Computed values

| formula | space group | case | functional | V/N [Å^3/atom] | experiment |
|---|---|---|---|---|---|
| SnOSe | P213 | - | DFT (PBEsol) | 17.1 | - |
| Mo2SbS2 | P21/m | (001) in-plane biaxial strain of -2% | CHGNet 0.3.0 (machine-learned potential) | 19.1 | unstrained Mo2SbS2 (P21/m): volume = 18.68 Å³/atom (diffraction) |